HSE06+D3 run on WSeS (R3m) finished: calculated minimum direct band gap = 2.41 eV, calculated energy gap including spin-orbit interaction = 1.08 eV, mass density = 9.19 g/cc, E_hull (compound itself excluded from the hull) = 7 meV atom⁻¹ [measured: WSeS (R3m): optical gap 1.84 eV (film, 1 layer, photoluminescence band centre); WSeS (alloy, P63/mmc): optical gap 1.77 eV (1 layer, micro-photoluminescence peak)]
HSE06 run on Pb3MnTe4 (#221) finished: calculated minimum direct band gap = 0.41 eV
HSE06 run on ordered Ga0.5Al1.5O3 (#2) finished: calculated minimum direct band gap = 5.96 eV, calculated energy gap including spin-orbit interaction = 5.78 eV, mass density = 4.27 g/cc, E_hull (compound itself excluded from the hull) = 12 meV atom⁻¹ [measured: Ga0.5Al1.5O3 (alloy, R-3c): band gap 7.88 eV (film, XPS energy-loss onset)]
r²SCAN run on Ag2HgGeS4 (#82) finished: calculated minimum direct band gap = 0.86 eV
HSE06 run on CdIn2PbP4 (#82) finished: calculated minimum direct band gap = 0.54 eV
HSE06 run on sulvanite-type Cu3NbTe4 (P-43m) finished: calculated minimum direct band gap = 2.08 eV, calculated energy gap including spin-orbit interaction = 1.53 eV, mass density = 6.04 g/cc, E_hull (compound itself excluded from the hull) = -90 meV atom⁻¹
HSE06 run on CoIrSb5As (#12) finished: calculated minimum direct band gap = 0.29 eV, calculated energy gap including spin-orbit interaction = 0.32 eV
HSE06 run on AlTiNbO6 (#102) finished: calculated minimum direct band gap = 3.58 eV, calculated energy gap including spin-orbit interaction = 3.58 eV, mass density = 4.75 g/cc, E_hull (compound itself excluded from the hull) = 55 meV atom⁻¹